When Y8Ir6CuAu [I4/mmm] is calculated with BEEF-vdW, the volume is 21.0 Å³/atom. We ran PET-OMAD-S (machine-learned potential) on Zr2AlSi2 [C2/c] and found that its volume is 16.7 Å³/atom. When PdNiSn [P21/m] is calculated with MACE-MPA-0 (machine-learned potential), the volume is 15.9 Å³/atom. When C40 NbSi₂ [P6₂22] is calculated with r2SCAN meta-GGA, the volume is 14.5 Å³/atom. In the lab, it shows a volume of 14.60 Å³/atom (diffraction). We ran r2SCAN meta-GGA on Cd3ZnS3Te [P1] and found that its volume is 26.1 Å³/atom. We ran DFT (PBEsol) on In2SbBi [I-42d] and found that its volume is 36.3 Å³/atom. When Hf₅Sc₃N₈ [R3̄m] is calculated with DFT (PBEsol), the volume is 11.3 Å³/atom. When MgCaBa₃ [Cmcm] is calculated with r²SCAN+SOC, the volume is 51.7 Å³/atom. When Fr2Se3 [Cmc21] is calculated with PET-MAD-S 1.6 (machine-learned potential), the volume is 41.1 Å³/atom. When Ag₃Y₂Ba [P4/mmm] is calculated with DFT (PBEsol), the volume is 25.5 Å³/atom. We ran DFT (PBEsol) on Pd₃AgPt₈Ge₄ [Cm] and found that its volume is 15.0 Å³/atom. We ran DFT (PBEsol) on NiPd₃Co₂ [P1] and found that its volume is 12.7 Å³/atom. We ran HSE06 hybrid DFT on monoclinic Cu₂GeS₃ [Cc] and found that its volume is 18.6 Å³/atom. We ran DFT (PBEsol) on La₄SbSe₃ [Pmmm] and found that its volume is 28.9 Å³/atom. We ran PET-MAD-S 1.6 (machine-learned potential) on ZrTa2NbN4 [P4mm] and found that its volume is 11.0 Å³/atom. We ran PBEsol+D3 on Sb₄SiS₈ [F4̄3m] and found that its volume is 24.4 Å³/atom.